{"formula": "Mg4S2SeTe", "sg": "P4mm", "xc": "HSE06", "computed electronic band gap [eV]": 1.87}
{"formula": "SnNi", "sg": "P6/mmm", "xc": "TM", "volume [Å³ per atom]": 16.7, "measured": "SnNi (P63/mmc): volume 18.18 Å³/atom (diffraction)"}
{"formula": "InWZr2", "sg": "P4/mmm", "xc": "r²SCAN", "(ρλ)_ab [10⁻¹⁶ Ω m²]": 13.84, "ρ × λ parallel to the c axis [10⁻¹⁶ Ω m²]": 21.86}
{"formula": "Na2Y2S2TeSe", "sg": "Amm2", "xc": "LDA", "E_f [eV/atom]": -1.67}
{"formula": "Na3TeF", "sg": "Pm-3m", "case": "at 4 GPa", "xc": "CHGNet 0.3.0 (machine-learned potential)", "volume [Å³ per atom]": 18.6}
{"formula": "RhLiF4", "sg": "Cmmm", "xc": "r2SCAN+D3(BJ)", "E_f [eV/atom]": -2.26}
{"formula": "Co4Zr3Ge4", "sg": "Immm", "case": "-2.4% biaxial strain in the (001) plane, other dimensions held", "xc": "r²SCAN", "lowest zone-center optical phonon frequency (negative if imaginary) [cm⁻¹]": 107.7}
{"formula": "Pt2WV", "sg": "Cmmm", "xc": "r²SCAN", "electron-phonon interaction constant lambda": 0.600, "electron mean free path (EMFP) at 300 K [nm]": 5.144}
{"formula": "MgCd3SeTe3", "sg": "R3m", "xc": "PET-OMAD-S (machine-learned potential)", "B0 [GPa]": 41}
{"formula": "RuVP", "sg": "F-43m", "case": "on the lattice of VRuAs", "xc": "HSE06", "computed electronic band gap [eV]": 1.18}
{"formula": "AlZn2Au3", "sg": "Cmmm", "xc": "r2SCAN+D3(BJ)-ATM+SOC", "density of states N(E) averaged over approximately EF ± 0.2 eV [states/eV per atom]": 0.208}
{"formula": "In3GaAlP5", "sg": "Cm", "xc": "GGA-PBEsol", "remark": "doubtful", "⟨ε∞⟩": 10.47, "direction-averaged n(0)": 3.236}
{"formula": "AlB2-type yttrium diboride", "sg": "P6/mmm", "xc": "vdW-DF2", "volume [Å³ per atom]": 12.6, "measured": "volume 12.12 Å³/atom (diffraction)"}
{"formula": "CuNi3", "sg": "P4/mmm", "xc": "EAM (force field)", "remark": "without LO-TO splitting", "highest optical phonon frequency at Γ [cm⁻¹]": 312}
{"formula": "CaKI2Br", "sg": "P1", "xc": "HSE06", "volume [Å³ per atom]": 43.1}
{"formula": "C40 chromium disilicide", "sg": "P6_222", "case": "-3% biaxial strain in the (0001) plane, other dimensions held", "xc": "r²SCAN", "remark": "without LO-TO splitting", "highest optical phonon frequency at Γ [cm⁻¹]": 534, "measured": "CrSi2 (P6222): highest zone-centre phonon 456 cm⁻¹ (the highest Raman-active mode, at 295 K, by Raman spectroscopy, on a single crystal)"}
{"formula": "HfAu2In", "sg": "P4/mmm", "xc": "r2SCAN+SOC", "volume [Å³ per atom]": 19.5, "measured": "HfAu2In (Fm-3m): volume 17.28 Å³/atom (diffraction)"}
{"formula": "Ir5Re", "sg": "Cmmm", "xc": "PET-OMAD-S (machine-learned potential)", "B0 [GPa]": 361}
{"formula": "Pd8TeS", "sg": "P-4", "case": "-2.4% biaxial strain in the (001) plane, other dimensions held", "xc": "CHGNet 0.3.0 (machine-learned potential)", "lowest zone-center optical phonon frequency (negative if imaginary) [cm⁻¹]": 41.59}
{"formula": "Sn2Si3Ge5", "sg": "R3m", "xc": "GFN1-xTB (tight binding)", "lowest zone-center optical phonon frequency (negative if imaginary) [cm⁻¹]": 27.74}
{"formula": "Si6GeCSn4", "sg": "C2", "case": "-1.2% biaxial strain in the (001) plane", "xc": "PET-MAD-S 1.6 (machine-learned potential)", "E_strain [meV/atom]": 2.450, "average in-plane normal stress (+ tensile, − compressive) [GPa]": -1.471}
{"formula": "indium niobate", "sg": "Cmcm", "xc": "mTASK", "computed direct gap Eg,dir [eV]": 5.193}
{"formula": "Zn3Cd2O5", "sg": "Cm", "case": "+2.4% uniaxial strain along [100]", "xc": "HSE06", "volume [Å³ per atom]": 13.6}
{"formula": "YLa3S8", "sg": "P1", "xc": "vdW-DF-C09", "remark": "doubtful: it includes the strain energy of another functional's geometry", "E_f [eV/atom]": -2.13}